DFT results

CsCl-type InRh (+1.5% uniaxial strain along [111]) was studied in PBEsol, where its near-Fermi-level density of states (DOS, window half-width ≈ 0.2 eV) equals 0.612 states/eV per atom, its mean carrier speed at the Fermi energy equals 3.802 10⁵ m/s, its energy relative to the unstrained structure equals 2.344 meV atom⁻¹ and its axial stress under uniaxial loading (tensile positive) equals 3.048 GPa.
Within MACE-MPA-0 (machine-learned potential), LaCu3O4 (Pm-3n) (at 8 GPa) is found to have an average volume per atom of 11.6 Å³/atom.
Within r²SCAN, rhombohedral AgInSe$_2$ (R$\bar{3}$m, rhombohedral) (+1% uniaxial strain along [11-20]) is found to have an average volume per atom of 22.6 Å³/atom. In the lab, unstrained AgInSe2 (I-42d) shows a volume of 27.27 Å³/atom (diffraction).
cubic AlPt$_7$ (Fm$\bar{3}$m, cubic) (+3% uniaxial strain along [111]) was studied in LDA (remark: doubtful: the average over energy may be far from the value at the Fermi level itself, and can even change the other way), where its near-Fermi-level density of states (DOS, window half-width ≈ 0.2 eV) equals 1.094 states/eV per atom.
Within PBEsol, tetragonal AlRh$_2$W (P4/mmm, tetragonal) (+1% biaxial strain in the (100) plane) is found to have an average volume per atom of 14.0 Å³/atom.
Within HSE06, rhombohedral Pb$_3$STe$_3$Zn (R3m, rhombohedral) is found to have a computed direct band gap of 1.659 eV, a m$_h$* (harmonic average over directions) of 0.444 m_e, a Voigt–Reuss–Hill shear modulus of 3.81 GPa, an E$_{VRH}$ of 10.92 GPa, a single-crystal elastic constant C11 of 36.42 GPa and a single-crystal elastic constant C12 of 17.97 GPa.
Within PBEsol, tetragonal CaNPb$_2$Sb (P4/mmm, tetragonal) is found to have a near-Fermi-level density of states (DOS, window half-width ≈ 0.2 eV) of 0.377 states/eV per atom.
Within PBEsol, tetragonal NiRu$_8$ (I4/mmm, tetragonal) is found to have a single-crystal elastic constant C33 of 510.9 GPa, a single-crystal elastic constant C44 of 250.8 GPa, a ν$_{VRH}$ of 0.251, a longitudinal wave velocity of the polycrystalline aggregate of 6.923 km s⁻¹, a polycrystalline shear wave velocity of 3.992 km s⁻¹ and a Debye temperature Θ$_D$ from the average sound velocity of 560.1 K.
rhombohedral Cs$_2$HgNa$_2$Sb$_2$ (R$\bar{3}$m, rhombohedral) was studied in DD-RSH-CAM, where its computed bandgap energy equals 1.74 eV.
orthorhombic MoOs$_3$ (Pmmn, orthorhombic) was studied in rev-vdW-DF2, where its computed bandgap energy equals 0.00 eV.
Within AM05, orthorhombic CaS$_3$Sn (Cmcm, orthorhombic) is found to have a computed bandgap energy of 0.43 eV. When CaS3Sn (orthorhombic, Pnma) is measured, the band gap is 1.72 eV (film).
SrZnGe2O6 (R-3) was studied in PBEsol, where its enthalpy of formation equals -1.99 eV atom⁻¹.
Within PBEsol, monoclinic IrMn$_3$RhSe$_8$ (Cm, monoclinic) (at 2 GPa) (remark: not the ground state) is found to have a lattice constant a of 11.78 Å, a lattice constant b of 7.087 Å, a length of lattice vector c of 5.876 Å, a ρ$_{calc}$ of 7.619 g/cm3, an average nearest-neighbor distance of 2.439 Å and a min. Ir–1NN distance of 2.424 Å.
In5GaN3As3 (P3m1) (at 20 GPa) was studied in r²SCAN, where its volume change equals -12.84 %.
Within r2SCAN+D3(BJ), rhombohedral S$_6$SnTiZr (R$\bar{3}$, rhombohedral) (R-3 order with 0% unlike pairs) is found to have an average volume per atom of 21.7 Å³/atom.
Within r2SCAN+D3(BJ), rhombohedral At$_2$ClLa (R3m, rhombohedral) (+3% biaxial strain in the (0001) plane) is found to have an average volume per atom of 40.8 Å³/atom.
Within r2SCAN+D3(BJ), monoclinic ordered GaTe$_{0.25}$Se$_{0.75}$ (Cm, monoclinic) is found to have an average volume per atom of 26.2 Å³/atom.
tetragonal ordered W$_{0.75}$Mo$_{0.25}$O$_3$ (I4mm, tetragonal) was studied in PBEsol, where its enthalpy of formation equals -2.15 eV atom⁻¹.
Within r²SCAN, rhombohedral PbSn$_4$Te$_5$ (R$\bar{3}$m, rhombohedral) is found to have an average volume per atom of 32.9 Å³/atom.
Within HSE06+BSE, MgB2O4 (I4/m) is found to have a binding energy of the lowest Q = 0 exciton of 1.035 eV and a refractive index at 589 nm including excitonic effects of 1.671. Experiment gives MgB2O4 (phase not stated) a refractive index of 1.66 (at 589 nm, greatest principal value).
CaMgPb2P4 (I-42m) was studied in HSE06, where its computed bandgap energy equals 0.38 eV.
Within r²SCAN, rhombohedral CdS (R3m, rhombohedral) (+3% uniaxial strain along [1-100]) is found to have a computed direct band gap of 1.520 eV. In the lab, unstrained CdS (greenockite, P63mc) shows a band gap of 2.4 eV.
Within PBEsol, bcc V is found to have a near-Fermi-level density of states (DOS, window half-width ≈ 0.2 eV) of 1.742 states/eV per atom and a mean carrier speed at the Fermi energy of 4.067 10⁵ m/s.
tetragonal Al$_4$PbPt (P4/mmm, tetragonal) was studied in PBEsol, where its near-Fermi-level density of states (DOS, window half-width ≈ 0.2 eV) equals 0.294 states/eV per atom.
Co4Ga3Sn (P4/mmm) (+1.5% uniaxial strain along [100], other dimensions held) was studied in MS2, where its near-Fermi-level density of states (DOS, window half-width ≈ 0.2 eV) equals 0.520 states/eV per atom.
rhombohedral AlCOY (R$\bar{3}$m, rhombohedral) (-1.6% uniaxial strain along [11-20]) was studied in PBEsol, where its computed bandgap energy equals 0.41 eV.
tetragonal ordered Hf$_{0.75}$Zr$_{0.25}$O$_2$ (P$\bar{4}$m2, tetragonal) (-3% biaxial strain in the (001) plane) was studied in HSE06@PBE, where its computed direct band gap equals 6.498 eV.
Within HSE06, orthorhombic Ag$_5$Pt$_3$ (Cmmm, orthorhombic) (remark: doubtful) is found to have a near-Fermi-level density of states (DOS, window half-width ≈ 0.2 eV) of 0.320 states/eV per atom.
tetragonal In$_6$Pd (P4/mmm, tetragonal) was studied in HSE06, where its near-Fermi-level density of states (DOS, window half-width ≈ 0.2 eV) equals 0.400 states/eV per atom.
Within r²SCAN, tetragonal Co$_5$Fe$_2$MnPt$_2$ (P4/mmm, tetragonal) is found to have an average volume per atom of 12.3 Å³/atom.
orthorhombic BIr (Cmcm, orthorhombic) (+3% biaxial strain in the (010) plane, other dimensions held) was studied in PBEsol+D3(BJ)+SOC, where its computed bandgap energy equals 0.00 eV.
orthorhombic ordered Rb$_{0.5}$Na$_{2.5}$As (Immm, orthorhombic) was studied in HSE06, where its computed direct band gap equals 0.351 eV.